First-principles data

Measurements on Tl2O3 (Ia-3) find a volume of 14.65 Å³/atom (diffraction). Within DFT (r2SCAN), avicennite (Tl2O3) (NSP calculation) is found to have an atomic volume of 14.9 A^3/atom.
Ga3Ni12W (space group P4/mmm) was studied in DFT (r2SCAN), where its atomic volume equals 11.2 A^3/atom.